Computed values

| Formula | Space group | Case | Functional | Result | measured |
|---|---|---|---|---|---|
| SrHg | Pm-3m | - | GGA-PBEsol | volume 30.2 Å³ per atom | volume 30.93 Å³/atom (diffraction) |
| WTiO4 | Cmmm | (100) in-plane biaxial strain of -1.5% | GGA-PBEsol | ε_⊥ (normal to the (100) plane) 0.570 % | - |
| MgSnSiO5 | Amm2 | +2.4% uniaxial strain along [001] | r²SCAN+SOC | effective mass of electrons 0.37 m_e | - |
| BiVSe4 | Cm | at 1 GPa | PBE+D3(BJ) | magnetic moment per atom 0.04 μ_B/atom | - |